| Compound | Symmetry | System | Method | Remark | Result | experimental value |
|---|---|---|---|---|---|---|
| NbTiBiO6 | Pna2_1, No. 33 | - | HSE06 | - | calculated Eg (direct) 3.73 eV; crystal density 6.69 g/cm3 | - |
| W8ScBa7O32 | I-4, No. 82 | (112) surface | r²SCAN | - | surface formation energy 0.50 J m-2 | - |
| Ga2NiSc | Cmcm, No. 63 | - | r²SCAN | - | B0 119 GPa | - |
| Rh3Ge4 | Pnma, No. 62 | (011) surface | r²SCAN | - | vacuum work function 4.69 eV | - |
| L12-ordered Au3Ag | - | - | r2SCAN+rVV10 | - | equilibrium crystal shape (ECS) elongation 1; Wulff shape flatness 1; surface area fraction of the dominant form on the equilibrium crystal shape 43 %; mean specific surface energy of the Wulff polyhedron 1.314 J m-2; E_f of a 5 nm nanoparticle 0.118 eV per atom; Wadell sphericity of the Wulff polyhedron 0.96 | - |
| Sc6SbS5 | C2/m | - | r²SCAN | - | B0 96 GPa | - |
| Ni3Nb | Pmmn, No. 59 | (021) surface, no spin | r²SCAN | - | surface formation energy 2.56 J m-2 | - |
| Ag2SiS3 | P2_1/c, No. 14 | - | r²SCAN | - | calculated Eg (direct) 2.04 eV | - |
| Pb3La4 | I-43d, No. 220 | - | r2SCAN+rVV10 | - | formation energy from the elements -0.84 eV per atom | formation enthalpy -489 kJ/mol (give or take 0.022, at 300 K, by direct isoperibol calorimetry) |
| dicalcium germanide (Ca2Ge) | Pnma, No. 62 | - | HSE06 with spin-orbit coupling | - | calculated band gap Eg 0.73 eV | - |
| A15 Nb3Te | - | - | RPBE | −2.17 eV on another face | N adsorption energy (RPBE) -1.77 eV | - |
| BaGa2O4 | P63 | (0001) surface | r²SCAN | - | surface formation energy 0.97 J m-2 | - |
| cadmium metagermanate (CdGeO3) | C2/c, No. 15 | - | r²SCAN | - | magnetic moment per atom 0.00 μB per atom | - |
| Li4V5O10 | P1 | - | r2SCAN+U | - | B0 123 GPa | - |
| Ti5Ge4 | P2_1/c, No. 14 | no spin | r²SCAN | - | mean atomic volume 16.0 Å3/atom | - |
| CaFe2O4-type Ho2BaO4 | - | - | HSE06 | 4f levels left out | calculated band gap Eg 4.78 eV | - |